According to PET-OMat-S (machine-learned potential), intermetallic Pt7Ag (No. 225) has a formation energy from the elements of -0.01 eV per atom. According to r2SCAN meta-GGA, the potassium sodium lanthanum fluoride K2NaLaF6 (No. 124) has a mean atomic volume of 17.7 Å^3/atom. At the DFT-LDA level, Ir2Co7Ni (P3m1) shows an electronic DOS in a window of about ±0.2 eV centered on the Fermi energy of 1.176 states/eV per atom, a spin polarisation near the Fermi level of -11.21 % and a max. atomic spin moment m_s of 1.618 μB. At the DFT (PBEsol) level, ZnAl2GeO6 (No. 123) shows a mean atomic volume of 10.4 Å^3/atom. According to PBE0, SiSn (No. 164) (+1% uniaxial strain parallel to [11-20]) (remark: doubtful) has a calculated bandgap energy of 1.42 eV. At the rev-vdW-DF2 level, PbClI (No. 12) shows a calculated density of 5.510 g/cc, a ⟨d_NN⟩ of 3.008 Å, a cell parameter a of 14.25 Å, a lattice parameter b of 4.483 Å, a lattice parameter c of 7.561 Å and a conventional unit-cell parameter β of 112.7 °. According to sX-LDA, alpha-Bi2SeO5 has a calculated lowest direct band-gap energy E_dir of 3.813 eV. At the r2SCAN meta-GGA level, HfTiZr2O2 (P1) (at 1.5 GPa) shows a mean atomic volume of 14.8 Å^3/atom. At the DD-r2SCANH level, Ag2BiSbS2Cl4 (No. 38) shows a calculated lowest direct band-gap energy E_dir of 1.910 eV and a median photon energy hν for optical transitions of 5.946 eV. At the rVV10 level, C16H4F6P2O2 (P-1) (remark: doubtful: two programs disagree under rVV10) shows a hole conductivity effective mass (directional harmonic mean) of 2.619 m_e. According to DFT (PBEsol), β-MoGe2 (No. 139) (-1.2% isotropic strain within the (100) plane) has a mean atomic volume of 14.6 Å^3/atom. In experiments on unstrained MoGe2 (Pnma), the volume is 15.65 Å³/atom (diffraction). According to HSE06 hybrid DFT, intermetallic Ta3Ni2 (No. 139) (remark: doubtful: it includes the strain energy of another functional's geometry) has a formation energy from the elements of -0.17 eV per atom. According to HSE06 hybrid DFT, BeCdSiO4 (No. 82) has a CBM effective mass of 0.43 m_e. According to DFT (PBEsol), intermetallic CoNi2Pt3Al6 (No. 6) has a calculated bandgap energy of 0.00 eV. According to DFT (PBEsol), A15 Fe (No. 223) has an electronic DOS in a window of about ±0.2 eV centered on the Fermi energy of 1.153 states/eV per atom, a spin polarisation near the Fermi level of 54.44 % and a max. atomic spin moment m_s of 2.134 μB. Measurements on Fe (γ, Fm-3m) find an ordered moment of 0.7 μB (for Fe, neutron diffraction). According to rev-vdW-DF2, VMoS2Te2 (No. 160) has an electronic DOS in a window of about ±0.2 eV centered on the Fermi energy of 0.326 states/eV per atom, a spin polarisation near the Fermi level of -63.11 % and a max. atomic spin moment m_s of 0.674 μB.